First-principles data

Q: What does HSE06 hybrid DFT give for sodium yttrium fluoride (P4/mmm)?
A: The calculated direct band gap is 9.419 eV.

Q: What does HSE06 hybrid DFT give for InAl3As4 (P-43m) (+0.8% uniaxial strain along [001])?
A: The calculated direct band gap is 2.181 eV.

Task: estimate the DD-RSH-CAM result for BeTe (F-43m) (+2.25% shear strain between [110] and [001]).
Answer: calculated direct band gap 4.458 eV
Experimentally, unstrained BeTe (F-43m) has a smallest direct gap of 4.1 eV (298 K).

Task: estimate the HSEsol result for FeS (P63/mmc) (remark: doubtful).
Answer: calculated direct band gap 0.654 eV
As measured, FeS (hexagonal troilite, P-62c) has a band gap of 0.04 eV.

Task: estimate the SCAN+rVV10 result for Y<sub>3</sub>InS<sub>6</sub> (R3).
Answer: calculated direct band gap 2.493 eV

Task: estimate the HSE06 hybrid DFT result for ScGa<sub>2</sub>AlN<sub>4</sub> (P-4m2).
Answer: calculated direct band gap 3.798 eV

Q: What does GW (G0W0@HSE06) give for Cs2SeSO5 (P1)?
A: The calculated direct band gap is 7.132 eV.

Task: estimate the HSE06 hybrid DFT result for barium orthosilicate (I4/mmm).
Answer: calculated direct band gap 4.733 eV

Task: estimate the RS-DDH result for ordered Ba<sub>0.5</sub>Sr<sub>0.5</sub>O<sub>2</sub> (Cmmm) (-1% equibiaxial strain in (100)).
Answer: calculated direct band gap 5.423 eV

Task: estimate the evGW0@r²SCAN result for Pb<sub>3</sub>Ge<sub>3</sub>S<sub>2</sub>Se<sub>2</sub>Te<sub>2</sub> (Cm).
Answer: calculated direct band gap 0.872 eV

Task: estimate the r2SCAN meta-GGA result for AlLuO<sub>3</sub> (P-6m2).
Answer: calculated direct band gap 3.205 eV

Task: estimate the revPBE0 result for ordered Sc<sub>0.75</sub>Ga<sub>0.25</sub>N (Pmmm).
Answer: calculated direct band gap 2.368 eV

Task: estimate the DD-PBE0 result for gallium niobate (C2/m) (-1.5% equibiaxial strain in (001)).
Answer: calculated direct band gap 6.167 eV

Q: What does HSE12+SOC give for ordered Cd<sub>0.25</sub>Zn<sub>0.75</sub>S (P-4m2)?
A: The calculated direct band gap is 3.164 eV.
In experiments on Cd0.25Zn0.75S (alloy, P63mc), the band gap is 3.2 eV (film, optical absorption).

Task: estimate the r²SCANh result for AlScGe2O7 (C2).
Answer: calculated direct band gap 5.759 eV

Task: estimate the HSE06 hybrid DFT result for Sc2InGaN4 (R3m).
Answer: calculated direct band gap 2.604 eV

Task: estimate the DD-r²SCANH result for HgSc2Se2Te2 (C2, monoclinic) (on the lattice of HgGa2Se2Te2).
Answer: calculated direct band gap 2.296 eV

Q: What does HSE06+D3 give for SiCl3 (R-3)?
A: The calculated direct band gap is 6.588 eV.

Q: What does DFT (PBEsol) give for K2BaSnI6 (R3) (+1.6% uniaxial strain along [11-20], other dimensions held)?
A: The calculated direct band gap is 2.879 eV.

Q: What does HSE06 hybrid DFT give for CuHg2AlTe4 (Cm)?
A: The calculated direct band gap is 0.770 eV and the hole conductivity effective mass (directional harmonic mean) is 0.201 m0.

Q: What does evGW@r²SCAN give for GaAl2Bi3 (Imm2) (on the lattice of GaAl2Sb3)?
A: The calculated direct band gap is 0.458 eV.

Q: What does DD-r²SCANH give for PdTeO3 (P21/m) (-0.5% biaxial strain in the (001) plane)?
A: The calculated direct band gap is 2.605 eV.

Task: estimate the r²SCAN50 result for Ba3In2O6 (I4/mmm) (-1% uniaxial strain along [110]).
Answer: calculated direct band gap 5.832 eV

Task: estimate the HSE06 hybrid DFT result for CdAc2O4 (I4/mmm) (on the lattice of MgAc2O4) (remark: doubtful).
Answer: calculated direct band gap 3.139 eV

Q: What does r2SCAN meta-GGA give for gallium(III) nitride (+1% equibiaxial strain in (10-10))?
A: The calculated direct band gap is 2.131 eV.
Experimentally, unstrained GaN (2H, P63mc) has a band gap of 3.39 eV (300 K).

Task: estimate the HSE06 hybrid DFT result for AlB<sub>2</sub>P<sub>2</sub>Sb (P3m1) (in the unit cell of GaB<sub>2</sub>P<sub>2</sub>Sb).
Answer: calculated direct band gap 1.327 eV

Task: estimate the r2SCAN meta-GGA result for ScNaTe2 (R3m).
Answer: calculated direct band gap 1.603 eV

Task: estimate the TASK result for Cs<sub>2</sub>SiH<sub>6</sub> (Fm-3m).
Answer: calculated direct band gap 5.020 eV

Q: What does HSE06 hybrid DFT give for ordered Mg<sub>0.5</sub>Cd<sub>0.5</sub>Te (P-4m2)?
A: The calculated direct band gap is 2.273 eV.

Q: What does DD-r²SCANH give for scheelite-type scandium vanadate (-0.75% equibiaxial strain in (001))?
A: The calculated direct band gap is 4.407 eV.
In the lab, unstrained ScVO4 (I41/amd) shows an optical gap of 3.49 eV (77 K, lowest band of the luminescence excitation spectrum).

Q: What does HSE06 hybrid DFT give for Be<sub>2</sub>ZnHgS<sub>4</sub> (P-42m) ((001) plane strained biaxially by +1%, remaining dimensions unchanged)?
A: The calculated direct band gap is 2.938 eV, the E<sub>strained</sub> − E<sub>unstrained</sub> is 1.931 meV atom⁻¹ and the ⟨σ<sub>∥</sub>⟩ (tension positive) is 1.664 GPa.

Q: What does HSE06 hybrid DFT give for Ag2ZnSiS2Te2 (C2)?
A: The calculated direct band gap is 1.640 eV.